Within LDA, CsO3Cl (R3m, No. 160) is found to have a mean atomic volume of 17.3 Å^3/atom. Experiment gives CsO3Cl (R3m) a volume of 19.67 Å³/atom (298 K, diffraction).

Within PET-OMat-S (machine-learned potential), Co3PdSi4 (R3) is found to have a mean atomic volume of 11.7 Å^3/atom.

Within PET-OMat-S+D3(BJ) (machine-learned potential), Zn2SeTe (P3m1) (-2.4% uniaxial strain along [0001]) is found to have a mean atomic volume of 25.1 Å^3/atom.

TiSiO4 (Cmmm, No. 65) (under biaxial strain of +1% in the (001) plane) was studied in PET-OMat-S (machine-learned potential), where its mean atomic volume equals 9.5 Å^3/atom.

Within SevenNet-l3i5 (machine-learned potential), Ba2TiSnO6 (P4/mmm) (at 6 GPa) is found to have a mean atomic volume of 13.4 Å^3/atom.

Within PET-MAD-S 1.6 (machine-learned potential), Ta2WMo2 (C2/m, No. 12) (under biaxial strain of +1.5% in the (001) plane) is found to have a mean atomic volume of 16.9 Å^3/atom.

ZrCuSi2 (P4/nmm, No. 129) (under biaxial strain of -2% in the (001) plane) was studied in PBEsol, where its mean atomic volume equals 14.8 Å^3/atom.

ordered Ba0.5Sr0.25Ca0.25TiO3 (I4/mmm, No. 139) (under biaxial strain of -2% in the (110) plane) was studied in r2SCAN+rVV10, where its mean atomic volume equals 11.8 Å^3/atom.